First-principles data

When CsCl (Fm-3m) is measured, the density is 3.23 g/cm³ (halite type, high-temperature phase) and a = 7.02 Å (halite type, high-temperature phase). According to DFT (PBEsol), rock-salt CsCl has a ρ_calc of 3.422 g cm⁻³, a mean nearest-neighbor separation of 3.444 Å, a unit cell dimension a of 6.888 Å and a mean Cs-site bond distance (CN = 6) of 3.444 Å.
At the DFT (PBEsol) level, ordered BeTe₀.₅S₀.₅ (P4̄m2) shows a ρ_calc of 4.116 g cm⁻³, a mean nearest-neighbor separation of 2.218 Å, an average distance d_avg from Te to the 4 nearest atoms of 2.379 Å and an average distance d_avg from S to the 4 nearest atoms of 2.164 Å.
Experiment gives NbRh (P4/mmm) a = 2.842, c = 3.809 Å (diffraction). At the DFT (PBEsol) level, NbRh (P4/mmm) shows a ρ_calc of 10.61 g cm⁻³, a mean nearest-neighbor separation of 2.768 Å, a unit cell dimension a of 2.831 Å, a c-axis length of 3.823 Å and a mean Rh-site bond distance (CN = 12) of 2.789 Å.
According to DFT (PBEsol), VMo₂B₆ (R3̄m) has a ρ_calc of 6.802 g cm⁻³, a mean nearest-neighbor separation of 1.939 Å, a unit cell dimension a of 5.244 Å, a c-axis length of 9.461 Å, an average distance d_avg from V to the 12 nearest atoms of 2.352 Å and an average distance d_avg from Mo to the 12 nearest atoms of 2.355 Å.
Experimentally, BaNi2As2 (I4/mmm) has a = 4.112, c = 11.54 Å. According to DFT (PBEsol), tetragonal BaNi2As2 (I4/mmm) has a ρ_calc of 6.973 g cm⁻³, a mean nearest-neighbor separation of 2.538 Å, a unit cell dimension a of 4.053 Å, a c-axis length of 11.73 Å and a mean Ni-site bond distance (CN = 4) of 2.329 Å.
Experiment gives Pt5AlP (P4/mmm) a = 3.896, c = 6.818 Å (tetragonal). At the DFT (PBEsol) level, Pt₅AlP (P4/mmm) shows a ρ_calc of 16.60 g cm⁻³, a mean nearest-neighbor separation of 2.522 Å, a unit cell dimension a of 3.901 Å, a c-axis length of 6.793 Å and a mean Al-site bond distance (CN = 12) of 2.759 Å.
When KAlGe (P4/nmm) is measured, a = 4.298, c = 8.271 Å (anti-PbFCl type, tetragonal, single crystal, 296 K, single-crystal synchrotron XRD). According to r2SCAN meta-GGA, KAlGe (P4/nmm) has a ρ_calc of 3.021 g cm⁻³, a mean nearest-neighbor separation of 2.862 Å, a unit cell dimension a of 4.289 Å, a c-axis length of 8.291 Å and a mean K-site bond distance (CN = 13) of 3.641 Å.
At the r2SCAN meta-GGA level, YGa₆ (Pm3̄m) shows a ρ_calc of 4.226 g cm⁻³, a mean nearest-neighbor separation of 2.559 Å, a unit cell dimension a of 5.841 Å and a mean Ga-site bond distance (CN = 5) of 2.474 Å.
According to DFT (PBEsol), IrCu (P4/mmm) has a ρ_calc of 16.52 g cm⁻³, a mean nearest-neighbor separation of 2.617 Å, a unit cell dimension a of 2.656 Å, a c-axis length of 3.646 Å and a mean Ir-site bond distance (CN = 12) of 2.630 Å.
According to r2SCAN meta-GGA, KS₃Br (R3m) has a ρ_calc of 2.202 g cm⁻³, a mean nearest-neighbor separation of 2.504 Å, a unit cell dimension a of 7.531 Å, a c-axis length of 9.912 Å and an average first-shell bond length around the S site of 2.096 Å.
In experiments on Zr2Ir (I4/mcm), a = 6.51, c = 5.62 Å (C16). According to DFT (PBEsol), Zr2Ir (I4/mcm) has a ρ_calc of 10.54 g cm⁻³, a mean nearest-neighbor separation of 2.785 Å, a unit cell dimension a of 6.463 Å, a c-axis length of 5.650 Å and a mean Ir-site bond distance (CN = 10) of 2.793 Å.
As measured, CdGeO3 (R-3) has a = 5.099, c = 14.932 Å (structure refinement). As measured, CdGeO3 (diopside type, C2/c) has a density of 5.7 g/cm³ (direct density measurement). According to DFT (PBEsol), ilmenite-type CdGeO₃ has a ρ_calc of 6.783 g cm⁻³, a mean nearest-neighbor separation of 1.957 Å, a unit cell dimension a of 5.132 Å, a c-axis length of 15.01 Å and a mean Ge-site bond distance (CN = 6) of 1.921 Å.
When unstrained BP (F-43m) is measured, the density is 2.9 g/cm³. According to DFT (PBEsol), zinc-blende BP (F4̄3m) (uniaxially strained by -0.5% along [110]) has a ρ_calc of 3.015 g cm⁻³, a mean nearest-neighbor separation of 1.953 Å, a shortest P nearest-neighbour distance of 1.953 Å, a distance from phosphorus to the furthest atom in its first coordination sphere of 1.957 Å and a strain averaged over the two transverse directions of 0.061 %.
According to DFT (PBEsol), ordered K₀.₇₅Na₁.₂₅S (P4̄3m) has a ρ_calc of 1.855 g cm⁻³, a mean nearest-neighbor separation of 2.932 Å, a unit cell dimension a of 6.859 Å, an average distance d_avg from Na to the 4 nearest atoms of 2.948 Å and an average distance d_avg from K to the 4 nearest atoms of 3.011 Å.
According to DFT (PBEsol), Mg₄TlAg₃ (Im3̄m) has a ρ_calc of 6.872 g cm⁻³, a mean nearest-neighbor separation of 2.906 Å, a unit cell dimension a of 6.710 Å, an average distance d_avg from Tl to the 8 nearest atoms of 2.906 Å and an average distance d_avg from Ag to the 8 nearest atoms of 2.906 Å.
At the DFT (PBEsol) level, rock-salt LaSb (-1% biaxial strain parallel to (001)) shows a ρ_calc of 6.562 g cm⁻³, a mean nearest-neighbor separation of 3.194 Å, a shortest La nearest-neighbour distance of 3.194 Å, a distance from lanthanum to the furthest atom in its first coordination sphere of 3.233 Å and a strain component in the direction normal to (001) of 0.197 %.
At the DFT (PBEsol) level, BeZnS₂ (R3m) shows a ρ_calc of 3.446 g cm⁻³, a mean nearest-neighbor separation of 2.152 Å, a unit cell dimension a of 3.608 Å, a c-axis length of 17.77 Å and a mean Be-site bond distance (CN = 4) of 2.153 Å.
At the DFT (PBEsol) level, AgAl (P3m1) shows a ρ_calc of 6.860 g cm⁻³, a mean nearest-neighbor separation of 2.719 Å, a unit cell dimension a of 2.922 Å, a c-axis length of 8.827 Å and a mean Al-site bond distance (CN = 12) of 2.836 Å.
Experiment gives RuSi (P213) a density of 8.3 g/cm³ (cubic, T^4) and a = 4.7 Å (cubic, T^4). At the DFT (PBEsol) level, B20 RuSi shows a ρ_calc of 8.313 g cm⁻³, a mean nearest-neighbor separation of 2.380 Å, a unit cell dimension a of 4.691 Å and a mean Ru-site bond distance (CN = 13) of 2.683 Å.
According to DFT (PBEsol), Sr6SnPbO2 (Fm-3m) has a ρ_calc of 5.492 g cm⁻³, a mean nearest-neighbor separation of 2.768 Å, a unit cell dimension a of 10.22 Å, an average distance d_avg from Pb to the 12 nearest atoms of 3.615 Å and an average distance d_avg from Sn to the 12 nearest atoms of 3.615 Å.
At the DFT (PBEsol) level, AgMo₃ (Pm3̄m) shows a ρ_calc of 10.68 g cm⁻³, a mean nearest-neighbor separation of 2.792 Å, a unit cell dimension a of 3.948 Å and a mean Mo-site bond distance (CN = 12) of 2.792 Å.
Measurements on SrCo2Si2 (I4/mmm) find a = 3.974 Å (powder X-ray diffraction). According to DFT (PBEsol), ThCr2Si2-type SrCo₂Si₂ has a ρ_calc of 5.456 g cm⁻³, a mean nearest-neighbor separation of 2.427 Å, a unit cell dimension a of 3.899 Å, a c-axis length of 10.48 Å and a mean Sr-site bond distance (CN = 16) of 3.201 Å.
At the DFT (PBEsol) level, ZnCdTe2 (P-4m2) shows a ρ_calc of 5.805 g cm⁻³, a mean nearest-neighbor separation of 2.685 Å, an average distance d_avg from Cd to the 4 nearest atoms of 2.795 Å and an average distance d_avg from Zn to the 4 nearest atoms of 2.648 Å.
At the DFT (PBEsol) level, W3Ni (Pm-3m) shows a ρ_calc of 17.61 g cm⁻³, a mean nearest-neighbor separation of 2.730 Å, a unit cell dimension a of 3.861 Å and a mean W-site bond distance (CN = 12) of 2.730 Å.